Computed values

stannite Ag$_2$CdGeSe$_4$; HSE06 hybrid DFT; theoretical E$_g$ 0.87 eV
GaAl$_3$N$_4$ (Cm, No. 8); an optimally tuned hybrid with spin-orbit coupling; theoretical E$_g$ 5.70 eV [observed: GaAl3N4 (alloy, P63mc): band gap = 5.2 eV (film, doped, 295 K, photoluminescence)]
LuTiTaO$_6$ (P2$_1$/c, No. 14); HSE06 hybrid DFT; theoretical E$_g$ 5.27 eV
La3TbO6 (R-3); HSE06 hybrid DFT (remark: 4f levels left out); theoretical E$_g$ 5.31 eV
Sr3GeO5 (I4cm); r2SCAN+rVV10; theoretical E$_g$ 3.38 eV
ZnZrCl$_6$ (P$\bar{3}$1c, No. 163); DD-RSH-CAM with spin-orbit coupling; theoretical E$_g$ 6.26 eV
CsO3 (P21/c); r2SCAN meta-GGA; theoretical E$_g$ 1.68 eV
Zr$_2$SiAs$_3$ (P$\bar{4}$m2, No. 115); r2SCAN meta-GGA; theoretical E$_g$ 0.00 eV
CsTe$_2$O$_6$ (R$\bar{3}$m, No. 166); r2SCAN meta-GGA; theoretical E$_g$ 0.97 eV [observed: band gap = 1.36 eV (powder, diffuse reflectance)]
Y$_3$GaO$_6$ (Cmc2$_1$, No. 36); DD-RSH-CAM with spin-orbit coupling; theoretical E$_g$ 6.81 eV [observed: band gap = 5.49 eV (powder, UV-visible absorption)]
NaCr$_3$O$_8$ (C2/m, No. 12); r2SCAN+U; theoretical E$_g$ 1.92 eV
Ge$_2$Te$_3$ (C2/m, No. 12); HSE06 hybrid DFT; theoretical E$_g$ 1.63 eV
RbPSe$_3$ (P3$_1$21, No. 152); HSE06 hybrid DFT; theoretical E$_g$ 1.92 eV
CaMnSe$_2$ (P$\bar{4}$m2, No. 115); HSE06 hybrid DFT; theoretical E$_g$ 3.19 eV
Mg6Ge2Si (Immm); HSE06 hybrid DFT; theoretical E$_g$ 0.52 eV
WBSe (R$\bar{3}$m, No. 166); r2SCAN+rVV10; theoretical E$_g$ 0.00 eV